DFT results

Crystal & Symmetry & Case & Theory & Remark & Result & experiment \\
\hline
In2Pt2Mg3 & No. 166 & - & PET-OMat-S (machine-learned potential) & - & Voigt–Reuss–Hill shear modulus 21.34 GPa; Young's modulus E in the Hill approximation 59.05 GPa; single-crystal elastic constant C11 143.6 GPa; single-crystal elastic constant C12 110.2 GPa; single-crystal elastic constant C13 36.96 GPa; single-crystal elastic constant C33 127.9 GPa & - \\
ZnPd3Sr2Ge4 & No. 115 & - & MS1 & - & average DOS within approximately ±0.2 eV of the Fermi level 0.421 states/eV per atom & - \\
HoAgRb2F6 & No. 87 & same cell size and shape as Rb2NaHoF6 & CAM-B3LYP & - & maximum spin magnetic moment on a single atom 3.926 μ_B & - \\
CrTa5 & No. 164 & - & MACE-MPA-0 (machine-learned potential) & - & atomic volume 17.0 A^3/atom & - \\
GaAlS2Te & No. 25 & under +1.5% shear between [100] and [001] & r2SCAN+rVV10 & - & orientationally averaged effective hole mass (harmonic average) 1.950 m_e & - \\
CuN3 & No. 141 & under 2 GPa pressure & DSH & - & theoretical band gap 2.48 eV & CuN3 (I41/a) at ambient pressure: band gap 4.17 eV \\
Al4Ga2LuP7 & No. 44 & under 0.5 GPa pressure & DFT (PBEsol) & - & orientationally averaged effective hole mass (harmonic average) 0.491 m_e & - \\
Ru3V & No. 139 & - & DFT (PBEsol) & - & average DOS within approximately ±0.2 eV of the Fermi level 1.097 states/eV per atom; mean carrier speed at the Fermi energy 4.303 10⁵ m/s & - \\
TiSiO4 & No. 65 & - & RPA@r2SCAN & - & formation enthalpy -2.99 eV per atom & - \\
C7H6N4Se & No. 2 & - & r2SCAN+rVV10 & - & formation enthalpy 0.12 eV per atom & - \\
HgKSe & No. 12 & - & DFT (PBEsol) & doubtful & ε_s 16.7 & - \\
PdBaSe3 & No. 194 & - & N12 & - & atomic volume 25.1 A^3/atom & - \\
CrB-type MnB & - & (001)-plane biaxial strain: +1% & r2SCAN meta-GGA & doubtful & atomic volume 8.5 A^3/atom & unstrained MnB (Pnma): volume 8.59 Å³/atom (300 K, diffraction) \\
PdSrGe3 & No. 107 & - & DFT (PBEsol) & - & formation enthalpy -0.61 eV per atom & - \\
Al2PdF5 & No. 123 & - & OFR2 & doubtful: it includes the strain energy of another functional's geometry & formation enthalpy -1.12 eV per atom & - \\
CS14 & No. 166 & under 4 GPa pressure & HSE06+D3 & - & volume change -23.47 % & - \\
Bi2SnGaAl & No. 131 & - & r2SCAN meta-GGA & doubtful: it includes the strain energy of another functional's geometry & formation enthalpy 0.25 eV per atom & - \\
SnInCo2Ir2Hf2 & No. 115 & - & PET-OMat-S (machine-learned potential) & - & single-crystal elastic constant C44 65.45 GPa; Hill-averaged Poisson ratio 0.338; polycrystalline longitudinal sound velocity 4.113 km/s; transverse acoustic velocity v_T in polycrystalline form 2.035 km/s; Debye temperature from elastic constants 265.3 K & - \\
In4Al3As4Bi3 & R3m & - & r2SCAN meta-GGA & - & formation enthalpy -0.22 eV per atom & - \\
BiZnNO & No. 129 & under 12 GPa pressure & BLYP & - & theoretical minimum direct band gap 0.953 eV & - \\
C2H6Zn & No. 14 & under 1 GPa pressure & r2SCAN+D3(BJ) & - & theoretical band gap 4.73 eV & - \\
ZnMg2Se2Te & No. 119 & under +3.38% shear between [100] and [001] & HSE06 hybrid DFT & - & average nearest-neighbor distance 2.569 angstrom; shortest Te–X distance (X in the first shell) 2.736 angstrom; distance from Te to its farthest first-shell neighbor 2.761 angstrom & - \\
Co4Fe4SiGe3 & No. 6 & - & DFT (PBEsol) & - & theoretical band gap 0.00 eV & - \\
C2ClNO & P-1 & at 1.5 GPa & HSE06+D3 & - & lattice constant a 3.858 angstrom; b 6.561 angstrom; length of lattice vector c 6.638 angstrom; D_calc 1.846 g cm⁻³; average nearest-neighbor distance 1.279 angstrom; shortest C–X distance (X in the first shell) 1.152 angstrom & - \\
Ru2NdAsP & No. 107 & - & WC & - & average DOS within approximately ±0.2 eV of the Fermi level 3.146 states/eV per atom; spin polarization near E_F 86.84 %; maximum spin magnetic moment on a single atom 3.259 μ_B & - \\
Pd4MnFe5 & No. 65 & - & r2SCAN meta-GGA & - & average DOS within approximately ±0.2 eV of the Fermi level 0.585 states/eV per atom; spin polarization near E_F -57.34 %; maximum spin magnetic moment on a single atom 3.747 μ_B & - \\
NpC6 & No. 123 & - & DFT-LDA & not the ground state & formation enthalpy 2.11 eV per atom & - \\
Sc4ZnAs4S & No. 160 & -1.5% uniaxial strain parallel to [11-20] & r2SCAN meta-GGA & - & theoretical minimum direct band gap 1.417 eV & - \\
ZnCdS2 & No. 33 & - & r2SCAN meta-GGA & - & formation enthalpy -0.89 eV per atom & - \\
C3H4I2O2 & No. 14 & under 0.5 GPa pressure & rVV10 & - & atomic volume 15.4 A^3/atom & C3H4I2O2 (P21/c) at ambient pressure: volume 16.35 Å³/atom (130 K, diffraction) \\
Pd15Nb2HfSi3 & No. 65 & -0.8% uniaxial strain parallel to [010] & r2SCAN meta-GGA & - & distance from Si to its farthest first-shell neighbor 2.453 angstrom; mean strain normal to the load axis 0.256 % & - \\
CdZn2Hg3Se3Te3 & No. 8 & - & r2SCAN meta-GGA & doubtful: the gap is so narrow that the bands may be crossed or inverted & theoretical minimum direct band gap 0.040 eV & - \\